First-principles data

formula & space group & case & theory & remark & highest zone-center phonon [cm⁻¹] & measured \\
\hline
Nb & Fddd & -0.75% biaxial strain in the (010) plane & DFT (PBEsol) & without LO-TO splitting & 233 & - \\
Hf$_2$TiS$_4$Se$_2$ & P3m1 & - & SevenNet-l3i5+D3(BJ) (machine-learned potential) & without LO-TO splitting & 349 & - \\
Cs2MgGeCl6 & Fm-3m & on the lattice of Cs2CdGeCl6 & PET-MAD-S 1.6 (machine-learned potential) & without LO-TO splitting & 258 & - \\
Pt$_5$Pb & Cmmm & on the lattice of Pt5Ga & DFT (PBEsol) & without LO-TO splitting & 211 & - \\
Sc$_3$Pt$_2$Al & Immm & -3% biaxial strain in the (001) plane & hybrid DFT (HSE06) & without LO-TO splitting & 403 & - \\
GaBr$_2$I & P6$_3$/mmc & - & DFT (r2SCAN) & without LO-TO splitting & 198 & - \\
zinc-blende GaSb & F-43m & at 2 GPa & DFT (PBEsol) & without LO-TO splitting & 232 & GaSb (zinc blende, F-43m) at ambient pressure: highest zone-centre phonon 225.6 cm⁻¹ (Raman scattering) \\
Cd$_3$Hg$_2$Zn$_3$S$_8$ & P3m1 & - & PET-MAD-S 1.6+D3(BJ) (machine-learned potential) & without LO-TO splitting & 340 & - \\
TiSi & P4/mmm & on the lattice of TiAl & DFT-LDA & without LO-TO splitting & 281 & - \\
Ti$_5$MoN$_6$ & P-62m & - & PET-OMat-S (machine-learned potential) & without LO-TO splitting & 636 & - \\
NbPtIr4 & F-43m & - & hybrid DFT (HSE06) & without LO-TO splitting & 310 & - \\
SrSc$_2$HfO$_6$ & P-3m1 & - & DFT (r2SCAN) & without LO-TO splitting & 810 & - \\
HfPt$_2$Si$_2$ & I4/mmm & - & DFT (PBEsol) & without LO-TO splitting & 563 & - \\
Sn$_5$PbAs$_6$ & Cm & on the lattice of Sn5GeAs6 & PET-MAD-S 1.6+D3(BJ) (machine-learned potential) & without LO-TO splitting & 241 & - \\
Ca2HFCl2 & P-4m2 & - & DFT (PBEsol) & without LO-TO splitting & 943 & - \\
BaPt4Cd & F-43m & -2% biaxial strain in the (001) plane & hybrid DFT (HSE06) & without LO-TO splitting & 209 & - \\
CN$_{2}$Ta$_{2}$W & Cm & - & PET-MAD-S 1.6 (machine-learned potential) & without LO-TO splitting & 621 & - \\
Ra$_2$LaSbO$_6$ & R-3 & +1.5% uniaxial strain along [11-20] & DFT (r2SCAN) & without LO-TO splitting & 714 & - \\
Si$_7$Sn & I-42m & - & PET-OMAD-S (machine-learned potential) & without LO-TO splitting & 494 & - \\
VTl$_2$F$_4$ & I4/mmm & +2.4% biaxial strain in the (001) plane, other dimensions held & DFT (PBEsol) & without LO-TO splitting & 399 & - \\
ZnIn$_2$Se$_4$ & P-42m & - & DFT (r2SCAN) & without LO-TO splitting & 213 & - \\
In3PS3 & Cm & on the lattice of In3AsS3 & PET-OMAD-S (machine-learned potential) & without LO-TO splitting & 339 & - \\
In$_2$Al$_2$PAs$_3$ & P-4m2 & - & DFT (PBEsol) & without LO-TO splitting & 366 & - \\
AgAl$_7$ & P4/mmm & - & hybrid DFT (HSE06) & without LO-TO splitting & 310 & - \\